Benchmark for C11H7AuIN (P-1)

### Volume
| source | value | notes |
|---|---|---|
| r2SCAN+rVV10 | 12.57 Å³/atom | calculated |
| rVV10 | 12.71 Å³/atom | calculated |
| r2SCAN+D3(BJ) | 12.73 Å³/atom | calculated |
| experiment | 13.35 Å³/atom | 296 K, diffraction |